First-principles data

crystal; symmetry; method; mean atomic volume [A^3/atom]; experiment
K4BeP2; R-3m; PBE; 32.7; volume = 32.36 Å³/atom (diffraction)
BaZnSbF; P4/nmm; r2SCAN; 24.2; volume = 24.08 Å³/atom (293 K, diffraction)